Calculated properties

DFT-PBEsol predicts that the Fe-Co-Ni compound Fe3Co2Ni (space group P-3m1) has a magnetic moment of 2.0 μB/atom.
DFT-PBEsol gives PtS4Ta3Te4 (space group R3m) a density of states within about 0.4 eV of the Fermi level of 0.593 states/eV per atom.
When Fe2AlB2 (orthorhombic Fe2AlB2 type, Cmmm) is measured, the saturation moment per atom is 0.5 μB (powder, SQUID magnetometry). WC predicts that iron aluminum boride (Fe2AlB2) (space group Cmmm) (up-up-down magnetic order) has a magnetic moment of 0.2 μB/atom.
SOGGA predicts that lithium iron oxide (LiFeO3) (space group R-3) has a magnetic moment of 0.0 μB/atom.
r2SCAN+rVV10 predicts that lead zinc telluride (PbZnTe2) (space group I-42d) has an electron effective mass of 0.42 m_e.
GFN1-xTB (tight binding) predicts that Al3BGaP5 (space group Cm) (-2% [001] uniaxial strain) has a volume of 19 Å³/atom.
hybrid DFT (HSE06) gives manganese ruthenium arsenide (MnRu2As) (space group P4/mmm) (up-up-down magnetic order) (remark: doubtful) an energy relative to the parallel start of 11.79 meV per Mn atom.
rev-vdW-DF2 predicts that Cl2Mg2OS (space group C2) has a formation energy of -1.7 eV/atom.
PBEsol+SOC predicts that ClO3RbU (space group P2_1/m) (+3% [100] uniaxial strain) has an energy relative to the unstrained cell of 2.445 meV/atom and a uniaxial stress, positive in tension of 1.236 GPa.
evGW0@PBEsol gives LaSeH (space group P-6m2) (remark: doubtful: the result may have an error that comes from the set-up or the analysis) a median energy of the optical transitions of 7.052 eV.
hybrid DFT (HSE06) predicts that ordered Y2Se0.5Te2.5 (space group C2/m) ((010)-plane biaxial strain: -1.2%) (remark: doubtful) has a calculated smallest direct gap of 0.325 eV.
MACE-MPA-0 (machine-learned potential) gives KDyTe2 (space group R-3m) (remark: without LO-TO splitting) a highest zone-center phonon of 142 cm-1.
hybrid DFT (HSE06) predicts that scandium bismuth gallium oxide (ScBiGa2O6) (space group P-3) (in the unit cell of YScGa2O6) has a calculated smallest direct gap of 3.809 eV.
MACE-MPA-0 (machine-learned potential) predicts that the Cu-Co-Al compound Cu2Co2Al7 (space group C2/m) has a lowest optical phonon at the zone centre (negative if imaginary) of 96.28 cm⁻¹.
DFT-PBEsol gives neptunium carbide (NpC6) (space group P4/mmm) (remark: not the ground state) a magnetic moment of 0.0 μB/atom.
hybrid DFT (HSE06) gives NbSbO5 (space group P4/nmm) a calculated band gap of 4.0 eV.